First-principles data

When MgCu4P2 in P42/mnm (-1.6% biaxial strain in the (001) plane) is calculated with DFT-r2SCAN, the lattice constant a is 7.004 Å, the lattice constant c is 3.803 Å, the density is 6.061 g/cm³, the mean distance to the nearest neighbour is 2.327 Å, the shortest distance from Mg to its first shell of neighbours is 2.676 Å and the longest distance from Mg to its first shell of neighbours is 3.184 Å.

When CaAlSi in Cmcm is calculated with DFT-r2SCAN, the lattice constant a is 3.886 Å, the lattice constant b is 11.04 Å, the lattice constant c is 5.816 Å, the density is 2.533 g/cm³ and the mean distance to the nearest neighbour is 2.762 Å.

When Ta6O in C2/m (-2.4% biaxial strain in the (001) plane) is calculated with DFT-r2SCAN, the lattice constant a is 4.760 Å, the lattice constant b is 9.411 Å, the lattice constant c is 4.987 Å, the density is 16.46 g/cm³, the mean distance to the nearest neighbour is 2.157 Å and the shortest distance from Ta to its first shell of neighbours is 2.055 Å.

We ran DFT-PBEsol on ScGaAlN3 in Imm2 (-0.75% uniaxial strain along [010]) and found that its lattice constant a is 3.007 Å, its lattice constant b is 4.309 Å, its lattice constant c is 8.973 Å, its density is 5.247 g/cm³, its mean distance to the nearest neighbour is 2.069 Å and its shortest distance from N to its first shell of neighbours is 2.037 Å.

When MgLaAg2 in R-3m is calculated with DFT-r2SCAN, the lattice constant a is 4.842 Å, the lattice constant c is 14.21 Å, the density is 6.541 g/cm³ and the mean distance to the nearest neighbour is 2.939 Å.

Experimentally, unstrained Ni2In3 (δ', D5_13, P-3m1) has a = 4.387, c = 5.295 Å. When Ni₂In₃ in P3̄m1 (uniaxially strained by +1.6% along [112̄0]) is calculated with DFT-r2SCAN, the lattice constant a is 4.372 Å, the lattice constant c is 5.294 Å, the density is 8.658 g/cm³, the mean distance to the nearest neighbour is 2.620 Å, the shortest distance from Ni to its first shell of neighbours is 2.618 Å and the longest distance from Ni to its first shell of neighbours is 2.967 Å.

As measured, Hf2CSe (P63/mmc) has a = 3.42 Å (powder, 303 K, X-ray diffraction). When Hf2CSe in P63/mmc is calculated with DFT-r2SCAN, the lattice constant a is 3.435 Å, the lattice constant c is 12.41 Å, the density is 11.73 g/cm³ and the mean distance to the nearest neighbour is 2.420 Å.

We ran DFT-r2SCAN on ZrRhPdAu in Pmmm and found that its lattice constant a is 3.832 Å, its lattice constant b is 4.014 Å, its lattice constant c is 4.233 Å, its density is 12.69 g/cm³ and its mean distance to the nearest neighbour is 2.775 Å.

When WNi₂ in Immm (+2% equibiaxial strain in (001)) is calculated with DFT-r2SCAN, the lattice constant a is 2.685 Å, the lattice constant b is 3.678 Å, the lattice constant c is 7.555 Å, the density is 13.41 g/cm³, the mean distance to the nearest neighbour is 2.503 Å and the shortest distance from Ni to its first shell of neighbours is 2.503 Å.

We ran DFT-r2SCAN on Sc₂InN₃ in Immm (+1.6% equibiaxial strain in (010)) and found that its lattice constant a is 3.290 Å, its lattice constant b is 4.515 Å, its lattice constant c is 9.797 Å, its density is 5.632 g/cm³, its mean distance to the nearest neighbour is 2.254 Å and its shortest distance from N to its first shell of neighbours is 2.253 Å.

When Lu4N2O3 in C2/m is calculated with DFT-r2SCAN, the lattice constant a is 10.91 Å, the lattice constant b is 3.319 Å, the lattice constant c is 8.505 Å, the density is 9.878 g/cm³, the mean distance to the nearest neighbour is 2.186 Å and the β of the conventional cell is 122.1 °.

When LaMo₂Si₂C in P4/mmm is calculated with DFT-r2SCAN, the lattice constant a is 4.236 Å, the lattice constant c is 5.480 Å, the density is 6.739 g/cm³, the mean distance to the nearest neighbour is 2.338 Å, the shortest distance from La to its first shell of neighbours is 2.740 Å and the longest distance from La to its first shell of neighbours is 2.740 Å.

In the lab, unstrained Mg2Si (Fm-3m) shows a density of 1.94 g/cm³ (300 K). In the lab, unstrained Mg2Si (cubic, Fm-3m) shows a = 6.338 Å. We ran DFT-r2SCAN on Mg2Si in Fm-3m (-2% biaxial strain in the (111) plane) and found that its lattice constant a is 6.261 Å, its density is 2.076 g/cm³, its mean distance to the nearest neighbour is 2.697 Å, its shortest distance from Si to its first shell of neighbours is 2.697 Å, its longest distance from Si to its first shell of neighbours is 2.755 Å and its strain normal to the (111) plane is 0.828 %.

When Pt₂AuCu in P4mm is calculated with DFT-r2SCAN, the lattice constant a is 2.781 Å, the lattice constant c is 7.693 Å, the density is 18.16 g/cm³ and the mean distance to the nearest neighbour is 2.681 Å.

When RbYIn₂I₆ in R3 is calculated with DFT-r2SCAN, the lattice constant a is 8.652 Å, the lattice constant c is 22.33 Å, the density is 4.010 g/cm³ and the mean distance to the nearest neighbour is 3.179 Å.

We ran DFT-HSE06 on SnGe₄Si in Imm2 (under 4.5 GPa) and found that its lattice constant a is 4.012 Å, its lattice constant b is 4.022 Å, its lattice constant c is 17.06 Å, its density is 5.276 g/cm³, its mean distance to the nearest neighbour is 2.434 Å and its shortest distance from Sn to its first shell of neighbours is 2.523 Å.

When HfPdCuGe2 in I-4m2 is calculated with DFT-r2SCAN, the lattice constant a is 3.840 Å, the lattice constant c is 10.80 Å, the density is 10.29 g/cm³ and the mean distance to the nearest neighbour is 2.520 Å.

We ran DFT-r2SCAN on Fr₂NbSeCl₅ in I4mm (uniaxially strained by +1.5% along [001]) and found that its lattice constant a is 7.500 Å, its lattice constant c is 10.81 Å, its density is 4.342 g/cm³, its mean distance to the nearest neighbour is 2.719 Å, its shortest distance from Nb to its first shell of neighbours is 2.333 Å and its longest distance from Nb to its first shell of neighbours is 2.599 Å.

When calcium nitride chloride in P6₃/mmc is calculated with DFT-r2SCAN, the lattice constant a is 3.650 Å, the lattice constant c is 13.23 Å, the density is 2.821 g/cm³ and the mean distance to the nearest neighbour is 2.569 Å.

When Mg₄HgS₂Se₃ in R3m is calculated with DFT-HSE06, the lattice constant a is 4.163 Å, the lattice constant c is 50.90 Å, the density is 3.905 g/cm³, the mean distance to the nearest neighbour is 2.516 Å, the shortest distance from Se to its first shell of neighbours is 2.553 Å and the longest distance from Se to its first shell of neighbours is 2.648 Å.

We ran DFT-r2SCAN on Hg₅ZnSe₂Te₄ in P3m1 and found that its lattice constant a is 4.503 Å, its lattice constant c is 22.08 Å, its density is 7.437 g/cm³ and its mean distance to the nearest neighbour is 2.712 Å.

We ran DFT-PBEsol on GeSi₇ in Pmm2 and found that its lattice constant a is 3.863 Å, its lattice constant b is 7.726 Å, its lattice constant c is 5.446 Å, its density is 2.750 g/cm³ and its mean distance to the nearest neighbour is 2.355 Å.

When GeSi5 in I-4m2 (at 3 GPa) is calculated with DFT-r2SCAN, the lattice constant a is 3.835 Å, the lattice constant c is 16.23 Å, the density is 2.964 g/cm³, the mean distance to the nearest neighbour is 2.341 Å, the shortest distance from Si to its first shell of neighbours is 2.334 Å and the longest distance from Si to its first shell of neighbours is 2.366 Å.

We ran DFT-r2SCAN on SrHg2In2 in I4/mmm and found that its lattice constant a is 4.588 Å, its lattice constant c is 12.90 Å, its density is 8.784 g/cm³ and its mean distance to the nearest neighbour is 2.994 Å.